Simulation summary

Mo5Ag2 (space group No. 12)
functional: PET-OMat-S (machine-learned potential)
energy of formation: 0.46 eV per atom

MgBeZn2Se4 (space group No. 39)
functional: r²SCAN
volume: 22.0 Å³ per atom

In3RbNa2BiAs (space group No. 156)
functional: PET-MAD-S 1.6 (machine-learned potential)
volume: 34.3 Å³ per atom

VMn2Al5 (space group I4/mmm)
functional: GGA-PBEsol
net moment: 0.51 μB per atom

FePdNi (space group No. 107)
functional: AM05+SOC
density of states within about 0.2 eV of the Fermi level: 0.819 states/eV per atom
largest spin moment on one atom: 2.825 μB
largest orbital moment on one atom, in size: 0.053 μB

PbFBr, 2D form, at the lattice parameters of PbFI
functional: HSE03
calculated band gap: 3.76 eV

CdI2-type iron dibromide, up-up-down spin configuration
functional: rVV10
spin polarisation near the Fermi level: -28.24 %
largest spin moment on one atom: 3.413 μB
experiment: FeBr2 (P-3m1): ordered moment = 4.2 μB (for Fe, 4.2 K)

BaO4 (space group No. 10)
functional: r²SCAN+D3(BJ)
density of states within about 0.2 eV of the Fermi level: 0.672 states/eV per atom

SrMnBi2 (space group No. 119), under 6 GPa
functional: GGA-PBEsol
volume: 25.1 Å³ per atom
experiment: SrMnBi2 (I4/mmm) at ambient pressure: volume = 30.32 Å³/atom (diffraction)

TiTaCo4Ni2 (space group Pmm2), on the lattice of TiTaCo4Pt2
functional: r²SCAN
remark: doubtful
density of states within about 0.2 eV of the Fermi level: 0.426 states/eV per atom
spin polarisation near the Fermi level: -86.00 %
largest spin moment on one atom: 1.455 μB
orbital moment of the most magnetic element: 0.053 μB

ScPbSe3 (space group No. 36)
functional: MS-B86bl
density of states within about 0.2 eV of the Fermi level: 0.353 states/eV per atom

MgLi2PbS4 (space group No. 121)
functional: PBEsol+D3(BJ)
mean electron mass: 0.28 electron masses

GePbC (space group No. 109)
functional: r²SCAN
volume: 20.5 Å³ per atom

Re3Si (space group No. 223)
functional: HSE
volume: 14.0 Å³ per atom

Pt4NiHg (space group No. 123)
functional: LDA
remark: without LO-TO splitting
top optical phonon: 252 cm⁻¹

TiWMn4 (space group F-43m)
functional: optB88-vdW
remark: doubtful: it includes the strain energy of another functional's geometry
energy of formation: -0.19 eV per atom

Sr4As2ClBr (space group No. 1)
functional: r²SCAN
volume: 32.3 Å³ per atom

V3WSi2C6 (space group No. 156), P3m1 site ordering, fraction of unlike pairs = 33%
functional: GGA-PBEsol
calculated band gap: 0.00 eV

ZrNb3FeN5 (space group No. 44)
functional: PET-OMat-S (machine-learned potential)
remark: without LO-TO splitting
top optical phonon: 551 cm⁻¹

CaHfPb2O6 (space group P4mm)
functional: GGA-PBEsol
volume: 14.5 Å³ per atom

zinc monosulfide (ZnS) (space group No. 156)
functional: r²SCAN
calculated smallest direct gap: 2.728 eV
experiment: ZnS (β, F-43m): band gap = 3.6 eV (0 K)

CeCo3B2 (space group No. 191), +1% (0001) biaxial strain
functional: r²SCAN
strain normal to the (0001) plane: -1.149 %

Ti3IrCo2 (space group No. 164)
functional: MACE-MPA-0 (machine-learned potential)
lowest optical phonon at the zone centre (negative if imaginary): 51.88 cm⁻¹

Pb3Mg2Se5 (space group No. 166), +1% (11-20) biaxial strain
functional: HSE
lattice constant a: 4.167 Å
lattice constant c: 52.25 Å
density: 6.818 g/cm³
mean distance to the nearest neighbour: 2.921 Å
shortest distance from Se to its first shell of neighbours: 2.791 Å
longest distance from Se to its first shell of neighbours: 3.082 Å